the barium lead uranium oxide Ba2PbUO6 [Fm-3m, cubic] was studied in HSE, where its computed band gap equals 2.5 eV.
the potassium gadolinium palladium oxide KGdPdO3 [C2/m, monoclinic] was studied in r²SCAN, where its maximum on-site magnetic moment equals 6.86 μB, its J_s equals 0.00 T and its energy of the lowest non-ferromagnetic order relative to the ferromagnetic state equals -2 meV per magnetic atom.
FeGe8As7Te20 [Cm, monoclinic] was studied in r²SCAN+rVV10, where its magnetic moment equals 0.0 μB per atom.
Within r²SCAN+rVV10, Na5YO4 [Pbca] is found to have a shear elastic modulus of 26 GPa and a Young's modulus of 66 GPa.
The sulfur interstitial in scandium zirconium nitride Sc2ZrN3 [Immm, orthorhombic] was studied in r²SCAN, where its change in total magnetization of the cell upon insertion of one S atom equals 0.00 μB.
eta-Sn4Au [Ccce, orthorhombic] was studied in r²SCAN+rVV10, where its crystal elongation from the Wulff construction equals 1.01, its flatness of the equilibrium crystal habit equals 1.05, its percentage area of the main crystallographic form in the equilibrium habit equals 25 %, its Wulff-shape surface energy Σγ_hkl A_hkl/ΣA_hkl equals 0.618 J m-2, its E_f of a 5 nm nanoparticle equals 0.109 eV/atom and its sphericity of the equilibrium crystal shape equals 0.97.
A neutral Ag vacancy in Ag2HgSiTeSe3 [P1] was studied in r²SCAN+rVV10, where its net magnetic moment of the vacancy supercell relative to the pristine supercell equals 0.00 μB.
The (010) face of GaLi5Ge2O8 [Pc, monoclinic] was studied in r²SCAN, where its surface formation energy equals 1.2 J m-2.
MgCdS2 [P-4m2] was studied in r²SCAN+rVV10, where its shear elastic modulus equals 18 GPa and its Young's modulus equals 50 GPa.
The (10-14) surface of Sr6Ga5N [R-3c] was studied in RPBE, where its RPBE molecular adsorption energy of NH3 equals -0.52 eV.
Within r²SCAN+rVV10, the (100) surface of cubic N2O4 [Im-3] is found to have an ionization potential of 7.5 eV.
alpha-cadmium sulphate was studied in r²SCAN+rVV10, where its density ρ equals 4.82 g/cm3, its signed distance to the hull of all other phases (positive above) equals -111 meV per atom and its cohesion energy equals 4.22 eV/atom. When CdSO4 (Pmn21) is measured, the density is 4.691 g/cm³ (orthorhombic).
InAgSeS [I212121, orthorhombic] was studied in the study of doping limits (r²SCAN+rVV10, against HSE06's band edges), where its n-type pinning energy below the CBM equals -0.11 eV and its p-type dopability limit above the valence band edge equals 0.12 eV.
In7Cu16SbO32 [C2, monoclinic] was studied in r²SCAN+U, where its density ρ equals 7.04 g/cm3 and its signed distance to the hull of all other phases (positive above) equals 54 meV per atom.
The (111) face of C54 titanium disilicide was studied in BEEF-vdW, on RPBE's structures, where its H adsorption energy (BEEF-vdW) equals -0.14 eV, its BEEF-vdW-computed energy of adsorption for CO equals -1.05 eV and its difference in adsorption energies (H minus CO) at the BEEF-vdW level equals 0.92 eV.
kagome Sn2Fe3 [R-3m, rhombohedral] was studied in r²SCAN, where its K_0 equals 81 GPa.
The (10-12) face of Zr5Sb3S [P63/mcm, hexagonal] was studied in r²SCAN, where its work function Φ equals 3.6 eV.
the Tb-Ho-Co compound TbHoCo4 [F-43m, cubic] was studied in r²SCAN, where its density ρ equals 10.21 g/cm3, its signed distance to the hull of all other phases (positive above) equals 34 meV per atom and its DOS(E_F) equals 1.03 per eV per atom.
Within HSE, chalcopyrite AGSe is found to have a computed minimum direct energy gap of 1.44 eV. As measured, it has a band gap of 1.8 eV (powder, optical band gap).
the magnesium cadmium zinc telluride Mg2CdZn2Te5 [C2, monoclinic] was studied in HSE, where its computed minimum direct energy gap equals 2.53 eV.
the Ba-Pt-Zn compound BaPtZn [P63/mmc, hexagonal] was studied in r²SCAN, where its atomic volume equals 26 Å³ per atom.
Within r²SCAN+rVV10, AsTe [Fm-3m, cubic] is found to have a density ρ of 6.63 g/cm3, a signed distance to the hull of all other phases (positive above) of 125 meV per atom, a cohesion energy of 2.66 eV/atom and a DOS(E_F) of 0.48 per eV per atom.
Within r²SCAN+rVV10, the (10-1) face of Ga3ReN20O56 [P1, triclinic] (remark: perhaps lowered by a distortion) is found to have a surface formation energy of 0.2 J m-2.
Within r²SCAN, the (112) surface of MgCu2Ga3 [Immm] is found to have a surface formation energy of 1.0 J m-2.
Within r²SCAN (on a learned potential's structures, which DFT didn't relax again where its forces were small, with any size correction from that potential's own relaxations), the scandium iridium oxide Sc6IrO12 [R-3, rhombohedral] is found to have a migration barrier E_m for 3D O diffusion by the vacancy mechanism of 0.97 eV.
MnP-type PdSi [Pnma] was studied in GGA-PBEsol, where its shear elastic modulus equals 66 GPa and its Young's modulus equals 175 GPa.
Within r²SCAN, the (001) surface of BaAg2In2 [Pnma] is found to have a surface formation energy of 0.7 J m-2.
GaInCu2SeS3 [P1, triclinic] was studied in HSE, where its hole Fermi surface complexity factor (HSE06) equals 1.7, its HSE06 hole effective mass along the lightest direction equals 0.48 m_0, its m_h* in the heaviest direction (HSE06) equals 1.56 m_0, its smallest HSE06-calculated vertical energy distance from the hole band to the next band near the VB edge equals 0.02 eV, its assured p-type complexity factor at the HSE06 level equals 1.7 and its assured HSE06 hole DOS effective mass equals 1.16 m_0.
the titanium molybdenum boride TiMo3B4 [Amm2, orthorhombic] was studied in r²SCAN, where its ΔH_f equals -0.7 eV/atom.
The (11-1) face of Mg2Si2AsP3 [C2, monoclinic] was studied in r²SCAN+rVV10, where its electron affinity (semilocal DFT) equals 4.07 eV and its ionisation energy I at the semilocal level equals 5.57 eV.
Ga4SnO8 [C2/m] was studied in r²SCAN+rVV10, where its K_0 equals 166 GPa.
Within r²SCAN, Ca5Ti2N6 [C2/c] is found to have a computed band gap of 2.2 eV.